First-principles data

With DFT (PBE), we obtain for a neutral B vacancy defect (v_B) (next to 2 B, 3 Fe and 4 Ni) in FeNiB2 (Pmn2_1) (32-atom cell) a density of states within about 0.4 eV of the Fermi level of 0.532 states/eV per atom, a spin polarisation near the Fermi level of -24.76 %, a net spin moment of the cell of 2.898 μB and a largest spin moment on one atom of 1.140 μB. With DFT (PBEsol), we obtain for C-site N (N_C) (next to 4 Ta) in TaSiC2 (P3m1) (1 in 16) a density of states within about 0.4 eV of the Fermi level of 0.272 states/eV per atom. With DFT (PBEsol), we obtain for In-site Pb (Pb_In) (site 4 of 5) in In5N2P3 (Cm) (1 in 15) a density of states within about 0.4 eV of the Fermi level of 0.110 states/eV per atom. With DFT (r2SCAN), we obtain for Sc3Zr3FeTe2 (Amm2) a density of states within about 0.4 eV of the Fermi level of 0.940 states/eV per atom. With WC, we obtain for Fe3Co2Ni (P2/m) a density of states within about 0.4 eV of the Fermi level of 0.977 states/eV per atom, a spin polarisation near the Fermi level of -55.55 % and a largest spin moment on one atom of 2.657 μB. With rev-vdW-DF2, we obtain for NbWS2Se2 (P-6m2) (remark: doubtful) a density of states within about 0.4 eV of the Fermi level of 0.414 states/eV per atom. With rev-vdW-DF2, we obtain for Pt-site Al (Al_Pt) in PtSeTe (P3m1) (1 in 9) (remark: doubtful) a density of states within about 0.4 eV of the Fermi level of 0.338 states/eV per atom. With TPSS, we obtain for SnGeSi (P3m1) a density of states within about 0.4 eV of the Fermi level of 0.075 states/eV per atom. Calculations on N-site Se (Se_N) (site 4 of 6) in HfZr4TiN6 (Cm) (16.7% Se) with DFT (r2SCAN) yield a density of states within about 0.4 eV of the Fermi level of 0.372 states/eV per atom. With r2SCAN+rVV10, we obtain for Pd-site In (In_Pd) in LiPd2Cu (Fm-3m) (1 in 16) a density of states within about 0.4 eV of the Fermi level of 0.311 states/eV per atom. Calculations on a neutral Si vacancy defect (Va_Si) in VPtSi (F-43m) (24-atom cell) with DFT (r2SCAN) (remark: doubtful) yield a density of states within about 0.4 eV of the Fermi level of 0.619 states/eV per atom, a spin polarisation near the Fermi level of -25.14 %, a net spin moment of the cell of 0.349 μB and a largest spin moment on one atom of 1.811 μB. Calculations on I substituting for Te (next to 3 W) in TaWTe4 (P-6m2) (25% I) with LDA (VWN) yield a density of states within about 0.4 eV of the Fermi level of 0.846 states/eV per atom. With PBE+D3(BJ), we obtain for P substituting for S (next to 3 Ti) in TiMoS4 (P-6m2) (1 in 16) a density of states within about 0.4 eV of the Fermi level of 0.257 states/eV per atom. With DFT (r2SCAN), we obtain for S-site As (As_S) in TaMoS2Se2 (P-6m2) (1 in 8) a density of states within about 0.4 eV of the Fermi level of 0.432 states/eV per atom. Calculations on W2MoN3 (P-6m2) with DFT (PBE) yield a density of states within about 0.4 eV of the Fermi level of 0.513 states/eV per atom. Calculations on a neutral interstitial C atom (C_i) in Li2RhPtGa4 (R-3m) (32-atom cell) with r2SCAN+rVV10 (remark: doubtful) yield a density of states within about 0.4 eV of the Fermi level of 0.268 states/eV per atom. With GFN1-xTB (tight binding), we obtain for a neutral interstitial O atom (O_i) in Mo6SbS8 (R-3) (30-atom cell) a density of states within about 0.4 eV of the Fermi level of 0.535 states/eV per atom. Calculations on HfTi2N3 (P-3m1) with DFT (PBEsol) yield a density of states within about 0.4 eV of the Fermi level of 0.357 states/eV per atom. With optB86b-vdW, we obtain for Pd-site Zn (Zn_Pd) in NiAs-type PdSb (1 in 16) a density of states within about 0.4 eV of the Fermi level of 0.451 states/eV per atom. Calculations on ZrTiS2Se2 (Pm) with r2SCAN+D3(BJ) yield a density of states within about 0.4 eV of the Fermi level of 0.095 states/eV per atom. With DFT (LDA), we obtain for a neutral Ru-on-Ni antisite defect (Ru_Ni) (next to 5 Mo and 3 Si) in Mo3RuNi2Si3 (P3m1) (36-atom cell) a density of states within about 0.4 eV of the Fermi level of 0.465 states/eV per atom. Calculations on Ga substituting for Co (site 3 of 3) in Co3NiB2 (Cmmm) (1 in 18) with DFT (PBEsol) yield a density of states within about 0.4 eV of the Fermi level of 0.933 states/eV per atom, a spin polarisation near the Fermi level of -32.18 %, a net spin moment of the cell of 12.19 μB and a largest spin moment on one atom of 0.961 μB. Calculations on a neutral Se vacancy defect (v_Se) (next to 3 W) in NbWSe4 (P-6m2) (24-atom cell) with GFN1-xTB (tight binding) yield a density of states within about 0.4 eV of the Fermi level of 0.584 states/eV per atom. Calculations on Mo substituting for W in NbWS4 (P-6m2) (1 in 4) with PBE+D3(BJ) yield a density of states within about 0.4 eV of the Fermi level of 0.362 states/eV per atom. With DFT (PBEsol), we obtain for NbZrCN (P4/mmm) a density of states within about 0.4 eV of the Fermi level of 0.361 states/eV per atom. Calculations on C-site P (P_C) in TaHf5CN5 (P3m1) (1 in 4) with AM05 (remark: doubtful: the cells may differ in a second way, such as a distortion that only some of them made, so their differences needn't come from the stated change) yield a density of states within about 0.4 eV of the Fermi level of 0.280 states/eV per atom. With WC, we obtain for As-site Te (Te_As) in Nb4AsP3 (Pmm2) (1 in 4) a density of states within about 0.4 eV of the Fermi level of 0.296 states/eV per atom. Calculations on Ru7Rh3 (P-6m2) with DFT (PBE) yield a density of states within about 0.4 eV of the Fermi level of 1.002 states/eV per atom. Calculations on Bi substituting for Nb (site 1 of 5) in Ta3Nb5N8 (Pm) (1 in 10) with DFT (PBEsol) yield a density of states within about 0.4 eV of the Fermi level of 0.235 states/eV per atom. Calculations on Ge4Si3C (R3m) with GFN1-xTB (tight binding) yield a density of states within about 0.4 eV of the Fermi level of 0.129 states/eV per atom. Calculations on MnCo3 (R-3m) with DFT (PBEsol) yield a density of states within about 0.4 eV of the Fermi level of 1.344 states/eV per atom, a spin polarisation near the Fermi level of -33.72 % and a largest spin moment on one atom of 2.667 μB. Experimentally, Co0.75Mn0.25 (alloy, Fm-3m) has an ordered moment of 0.6 μB (for Co, average moment). With DFT (PBEsol), we obtain for a neutral Co vacancy defect (v_Co) in CoNi2Si6 (C2/m) (36-atom cell) a density of states within about 0.4 eV of the Fermi level of 0.264 states/eV per atom.